Simulation summary

GGA-PBEsol predicts that cubic AlP (F$\bar{4}$3m) (at the lattice parameters of AlAs) has a ν$_{H}$ of 0.175, a longitudinal acoustic velocity (polycrystalline average) of 7.262 km/s, an aggregate shear-wave velocity V$_{S}$ of 4.559 km/s and a Debye temperature (elastic) of 526.8 K. Experiment gives unstrained AlP (F-43m) a Debye temperature of 687 K (300 K).

GGA-PBEsol predicts that cubic CaTaO$_{3}$ (Pm$\bar{3}$m) (at the lattice parameters of SrTaO$_{3}$) has a ν$_{H}$ of 0.354, a longitudinal acoustic velocity (polycrystalline average) of 6.132 km/s, an aggregate shear-wave velocity V$_{S}$ of 2.918 km/s and a Debye temperature (elastic) of 415.4 K.

r²SCAN gives zinc-blende CdSe a ν$_{H}$ of 0.367, a longitudinal acoustic velocity (polycrystalline average) of 3.616 km/s, an aggregate shear-wave velocity V$_{S}$ of 1.659 km/s and a Debye temperature (elastic) of 181.2 K. Experimentally, CdSe (P63mc) has a Poisson's ratio of 0.37, a longitudinal speed of sound of 3.86 km/s (single crystal, 300 K, piezoelectrically active mode), a transverse speed of sound of 1.59 km/s and a Debye temperature of 181 K.

GGA-PBE gives spinel CdIn$_{2}$O$_{4}$ a ν$_{H}$ of 0.343, a longitudinal acoustic velocity (polycrystalline average) of 5.288 km/s, an aggregate shear-wave velocity V$_{S}$ of 2.584 km/s and a Debye temperature (elastic) of 354.3 K.

AM05 gives cubic BaSnO$_{3}$ (Pm$\bar{3}$m) a ν$_{H}$ of 0.208, a longitudinal acoustic velocity (polycrystalline average) of 6.071 km/s, an aggregate shear-wave velocity V$_{S}$ of 3.684 km/s and a Debye temperature (elastic) of 498.1 K. In experiments on BaSnO3 (Pm-3m), the Poisson's ratio is 0.22 (cubic, ceramic, 298 K, about 95% dense, derived from measured E and G), the longitudinal speed of sound is 6.373 km/s (polycrystal, 95% dense, ultrasonic pulse-echo), the transverse speed of sound is 3.82 km/s (polycrystal, 95% dense, 295 K, ultrasonic pulse-echo) and the Debye temperature is 497 K (cubic, single crystal, calorimetric).

GGA-PBE gives cubic KBiSn$_{2}$O$_{6}$ (Fm$\bar{3}$m) a ν$_{H}$ of 0.268, a longitudinal acoustic velocity (polycrystalline average) of 5.985 km/s, an aggregate shear-wave velocity V$_{S}$ of 3.370 km/s and a Debye temperature (elastic) of 466.3 K.

GGA-PBE gives B20 RuSi (P = 4.5 GPa) a ν$_{H}$ of 0.298, a longitudinal acoustic velocity (polycrystalline average) of 6.755 km/s, an aggregate shear-wave velocity V$_{S}$ of 3.622 km/s and a Debye temperature (elastic) of 512.2 K.

GGA-PBE predicts that cubic GaRu$_{3}$C (Pm$\bar{3}$m) (at the lattice parameters of ZrRu$_{3}$C) has a ν$_{H}$ of 0.278, a longitudinal acoustic velocity (polycrystalline average) of 5.993 km/s, an aggregate shear-wave velocity V$_{S}$ of 3.322 km/s and a Debye temperature (elastic) of 460.8 K.

GGA-PBEsol gives vacancy-ordered double perovskite Cs$_{2}$TeCl$_{6}$ a ν$_{H}$ of 0.266, a longitudinal acoustic velocity (polycrystalline average) of 2.365 km/s, an aggregate shear-wave velocity V$_{S}$ of 1.336 km/s and a Debye temperature (elastic) of 140.4 K.

PW91 predicts that cubic RbPbBr$_{3}$ (Pm$\bar{3}$m) (P = 2 GPa) has a ν$_{H}$ of 0.356.

r²SCAN predicts that cubic Mg$_{3}$GaN (Pm$\bar{3}$m) has a ν$_{H}$ of 0.209, a longitudinal acoustic velocity (polycrystalline average) of 6.972 km/s, an aggregate shear-wave velocity V$_{S}$ of 4.229 km/s and a Debye temperature (elastic) of 559.7 K.

LAK gives alpha-Sn (Fd$\bar{3}$m) a ν$_{H}$ of 0.227, a Vickers hardness H$_{V}$ from an empirical formula of 3.590 GPa, a longitudinal acoustic velocity (polycrystalline average) of 3.605 km/s, an aggregate shear-wave velocity V$_{S}$ of 2.142 km/s and a Debye temperature (elastic) of 210.0 K. As measured, it has a Debye temperature of 210 K (gray, calorimetric, low-temperature limit). As measured, Sn (I41/amd) has a Poisson's ratio of 0.33 (293 K, annealed), a Vickers hardness of 5 kgf/mm², a longitudinal speed of sound of 3.32 km/s (298 K) and a transverse speed of sound of 1.67 km/s (293 K, isotropic solid).